compound  space group  case  method  remark  result  expt.
ZrAg  Pm-3m  -  rev-vdW-DF2  doubtful: it includes the strain energy of another functional's geometry  energy relative to the P4/nmm phase 146.9 meV atom⁻¹  -
Ag<sub>3</sub>V<sub>6</sub>O<sub>13</sub>  C2/m, monoclinic  -  r2SCAN  -  net magnetization 0.3 Bohr magnetons per atom  -
In3ScO6  R3  -  SevenNet-l3i5 (machine-learned potential)  -  lowest optical phonon frequency at Γ (imaginary shown as negative) 125.9 cm⁻¹  -
In<sub>3</sub>NSb<sub>2</sub>  Immm, orthorhombic  -  rev-vdW-DF2  -  cell volume per atom 23 Å³/atom  -
MnSbO3  R3m  -  PBEsol  -  average DOS within approximately ±0.2 eV of the Fermi level 0.141 states/eV per atom; spin polarization near E<sub>F</sub> 99.87 %; maximum local spin moment 3.650 μ_B  -
Ti<sub>3</sub>HfSi<sub>2</sub>Ge<sub>2</sub>  Pmmm, orthorhombic  -  PET-OMat-S (machine-learned potential)  -  cell volume per atom 16 Å³/atom  -
Ni<sub>3</sub>PdGeSi<sub>3</sub>  Pm, monoclinic  (100) biaxial strain, ε = -1.5%  PBE  -  cell volume per atom 13 Å³/atom  -
LiNiLa<sub>2</sub>Sb<sub>4</sub>  P-4m2, tetragonal  -  PBE  -  D<sub>calc</sub> 6.854 g/cm^3; average nearest-neighbor distance 2.929 angstrom; lattice parameter along the a axis 4.459 angstrom; lattice parameter c 10.12 angstrom; Li-site bond length averaged over the 4 nearest neighbours 2.622 angstrom  -
MoW<sub>3</sub>Se<sub>8</sub>  Pmm2, orthorhombic  +3% strain applied along the [010] axis  PET-OMat-S+D3(BJ) (machine-learned potential)  -  cell volume per atom 20 Å³/atom  -
zinc-blende GaAs  F-43m  +1.6% uniaxial strain along [110]  PBE+D3(BJ)  -  cell volume per atom 23 Å³/atom  unstrained GaAs (F-43m): volume 22.59 Å³/atom (diffraction)
CuCo  P-6m2, hexagonal  (10-10) biaxial strain, ε = +2.25%  PBE  -  net magnetization 0.8 Bohr magnetons per atom  -
Hf<sub>4</sub>C<sub>3</sub>N  R-3m, rhombohedral  (0001) biaxial strain, ε = +0.5%  PBE  -  strain component in the direction normal to (0001) -0.252 %  -
ScInN<sub>2</sub>  R3m, rhombohedral  -  r2SCAN  without LO-TO splitting  ω<sub>max</sub>(Γ) 595 cm⁻¹  -
AlCl3  -  sheet  PBE0@PBE  -  ionisation energy 9.3 eV  -
Ge<sub>2</sub>Si  P3m1, trigonal  -  PBE  -  lattice parameter along the a axis 3.995 angstrom; lattice parameter c 9.776 angstrom; D<sub>calc</sub> 4.260 g/cm^3; average nearest-neighbor distance 2.432 angstrom  -
Cr4SeTe3  P4mm  -  vdW-DF-cx  not the ground state  average DOS within approximately ±0.2 eV of the Fermi level 0.804 states/eV per atom; spin polarization near E<sub>F</sub> 56.40 %; maximum local spin moment 0.414 μ_B  -